When unstrained Sb2Te3 (rhombohedral, R-3m) is measured, the highest zone-centre phonon is 165 cm⁻¹ (Raman spectroscopy). LDA predicts that Sb2Te3 (space group R-3m, no. 166) (+1.5% uniaxial strain along [11-20]) (remark: without LO-TO splitting) has a top zone-centre optical mode of 165 cm-1.
PET-OMat-S+D3(BJ) (machine-learned potential) predicts that Al3As2Sb (space group P3m1, no. 156) (remark: without LO-TO splitting) has a top zone-centre optical mode of 371 cm-1.